{"compound": "thallium aluminum molybdate", "space_group": "P-3m1", "system": "with the lattice vectors of CsAlMo2O8", "method": "LC-ωPBE", "theoretical direct band gap [eV]": 11.25}
{"compound": "Ga2Al4PNAs4", "space_group": "Cm", "system": "+4.5% shear strain between [001] and [010]", "method": "PBEsol+D3(BJ)", "theoretical direct band gap [eV]": 0.266}
{"compound": "Al3NPAs", "space_group": "Imm2", "system": "-1% axial strain in the [010] direction", "method": "vdW-DF-C09", "theoretical direct band gap [eV]": 0.383}
{"compound": "Al5P4Sb", "space_group": "R3m", "system": "(0001)-plane biaxial strain: +1%, cell clamped out of plane", "method": "HSE06 hybrid DFT", "theoretical direct band gap [eV]": 1.362}
{"compound": "indium(II) telluride", "space_group": "R3m", "experiment": "InTe (I4/mcm): band gap = 0.22 eV (polycrystal, optical absorption)", "method": "r²SCAN+D4", "theoretical direct band gap [eV]": 0.760}
{"compound": "Ba2ScNaO4", "space_group": "P4/mmm", "method": "DFT-LDA", "theoretical direct band gap [eV]": 0.832}
{"compound": "CaIn2As2", "space_group": "R-3m", "method": "GW (G0W0 from r²SCAN)", "theoretical direct band gap [eV]": 0.480}
{"compound": "Sb2O2Se", "space_group": "I4/mmm", "method": "HSE06 hybrid DFT", "theoretical direct band gap [eV]": 1.612}
{"compound": "Li2ThSnSe4", "space_group": "P2/m", "method": "r²SCAN+SOC", "theoretical direct band gap [eV]": 1.268}
{"compound": "CsRb3Se2", "space_group": "P-4m2", "system": "with the lattice vectors of CsRb3S2", "method": "HSE06 hybrid DFT", "theoretical direct band gap [eV]": 2.861}
{"compound": "IrSnTe", "space_group": "P21/c", "system": "(001) in-plane biaxial strain of -4.5%", "method": "HSE06 hybrid DFT", "theoretical direct band gap [eV]": 1.007}
{"compound": "In4GaP4Sb", "space_group": "Imm2", "system": "at 6 GPa", "method": "DFT (PBEsol)", "theoretical direct band gap [eV]": 0.410}
{"compound": "chalcopyrite zinc silicon diarsenide", "system": "at 1.5 GPa", "experiment": "ZnSiAs2 (chalcopyrite, I-42d) at ambient pressure: smallest direct gap = 2.12 eV (300 K, A transition, pseudodirect material)", "method": "vdW-DF-cx", "theoretical direct band gap [eV]": 1.126}
{"compound": "In5AlN6", "space_group": "P3m1", "method": "r²SCAN+SOC", "theoretical direct band gap [eV]": 0.373}
{"compound": "BiScSeTe2", "space_group": "R-3m", "method": "rVV10", "theoretical direct band gap [eV]": 0.606}
{"compound": "SrCaSSe", "space_group": "R3m", "method": "LC-ωPBE", "theoretical direct band gap [eV]": 8.809}
{"compound": "Pb2SSe", "space_group": "C2/m", "system": "(001) in-plane biaxial strain of -1%", "experiment": "unstrained PbS0.5Se0.5 (alloy, Fm-3m): band gap = 0.33 eV (300 K)", "method": "HSE12s", "theoretical direct band gap [eV]": 0.668, "strain-induced change in total energy [meV/atom]": 1.902, "mean biaxial stress (tension positive) [GPa]": -1.108}
{"compound": "AuGaI4", "space_group": "I-4", "method": "M06-SX", "theoretical direct band gap [eV]": 3.156}
{"compound": "K3SbTe4", "space_group": "I-43m", "method": "DFT (PBEsol)", "theoretical direct band gap [eV]": 0.212}
{"compound": "Cs2MgC2O6", "space_group": "R-3m", "method": "evGW0@PBEsol", "theoretical direct band gap [eV]": 5.689}
{"compound": "Rb2AuBr", "space_group": "Cmcm", "method": "AM05", "theoretical direct band gap [eV]": 0.607}
{"compound": "CaPdO3", "space_group": "Cmcm", "method": "r2SCAN meta-GGA", "theoretical direct band gap [eV]": 1.152}
{"compound": "Pb4ZnS4Se", "space_group": "R3m", "method": "r2SCAN meta-GGA", "theoretical direct band gap [eV]": 1.052}
{"compound": "HP-Bi2O3", "space_group": "P31c", "experiment": "Bi2O3 (β, tetragonal, P-421c): band gap = 2.58 eV", "method": "evGW@r²SCAN", "theoretical direct band gap [eV]": 2.566}
{"compound": "zinc blende boron nitride", "system": "under +3% shear between [110] and [001]", "experiment": "BN (hexagonal (h-BN), P63/mmc): smallest direct gap = 6.4 eV (film, 300 K, photocurrent spectroscopy)", "method": "revM11", "theoretical direct band gap [eV]": 15.48}
{"compound": "YLuTaAsO8", "space_group": "I-4m2", "method": "DD-RSH-CAM", "theoretical direct band gap [eV]": 7.703}
{"compound": "NaH2N", "space_group": "P21/m", "method": "evGW0@r²SCAN", "theoretical direct band gap [eV]": 5.073}
{"compound": "In3Al3P2Sb4", "space_group": "P3m1", "method": "HISS", "theoretical direct band gap [eV]": 0.486}
{"compound": "Cu3SbS4", "space_group": "P-43m", "system": "with the lattice vectors of Cu3AsS4", "experiment": "unstrained Cu3SbS4 (famatinite, I-42m): band gap = 0.74 eV (298 K)", "method": "HSE06 hybrid DFT", "remark": "doubtful", "theoretical direct band gap [eV]": 0.664}
{"compound": "MgZn5S6", "space_group": "Pmm2", "method": "HSE06 hybrid DFT", "theoretical direct band gap [eV]": 3.507}
{"compound": "YScV2O8", "space_group": "I-4", "system": "(001) in-plane biaxial strain of +0.75%", "method": "WC", "theoretical direct band gap [eV]": 2.516}
{"compound": "RbKZnO2", "space_group": "I4mm", "method": "r²SCAN+D3(BJ)", "theoretical direct band gap [eV]": 2.460}